{"formula": "Cr2La3N6", "sg": "I4/mmm", "xc": "r²SCAN", "largest atomic moment [μB]": 1.22, "magnetisation [T]": 0.00, "size of the spin polarisation at Fermi level [%]": 0.00, "lead of parallel spins over the best other order [meV per magnetic atom]": -7}
{"formula": "Ir2KO6", "sg": "P-31m", "xc": "r²SCAN", "remark": "the magnetic order is undecided", "largest atomic moment [μB]": 0.19, "magnetisation [T]": 0.00, "size of the spin polarisation at Fermi level [%]": 0.00, "lead of parallel spins over the best other order [meV per magnetic atom]": -1}
{"formula": "NiGa2Se4", "sg": "P-3m1", "xc": "r²SCAN", "largest atomic moment [μB]": 1.33, "magnetisation [T]": 0.00, "lead of parallel spins over the best other order [meV per magnetic atom]": -57}
{"formula": "SmMo6Se4S4", "sg": "P1", "xc": "r²SCAN", "remark": "4f moments left out; the magnetic order is undecided", "largest atomic moment [μB]": 0.22, "magnetisation [T]": 0.00, "lead of parallel spins over the best other order [meV per magnetic atom]": -6}
{"formula": "AlIn3Sc4", "sg": "Im-3m", "xc": "r²SCAN", "remark": "the magnetic order is undecided", "largest atomic moment [μB]": 0.15, "magnetisation [T]": 0.00, "size of the spin polarisation at Fermi level [%]": 0.00, "lead of parallel spins over the best other order [meV per magnetic atom]": -1}
{"formula": "BiGd3O3", "sg": "C2/m", "xc": "r2SCAN+rVV10", "largest atomic moment [μB]": 6.86, "magnetisation [T]": 0.00, "lead of parallel spins over the best other order [meV per magnetic atom]": -9}
{"formula": "GdTl3I6", "sg": "C2", "xc": "r²SCAN", "remark": "the magnetic order is undecided", "largest atomic moment [μB]": 7.01, "magnetisation [T]": 0.17, "lead of parallel spins over the best other order [meV per magnetic atom]": 0.0}
{"formula": "NdCo4Ga", "sg": "P6/mmm", "xc": "r²SCAN", "remark": "4f moments left out", "largest atomic moment [μB]": 1.81, "magnetisation [T]": 0.00, "size of the spin polarisation at Fermi level [%]": 0.00, "lead of parallel spins over the best other order [meV per magnetic atom]": -17, "lab value": "NdCo4Ga (alloy, P6/mmm): saturation moment per atom 1.117 μB (4 K, magnetisation to 9 T); NdCo4Ga (alloy, P6/mmm): ordered moment 3 μB (for Nd, 2 K, powder neutron diffraction)"}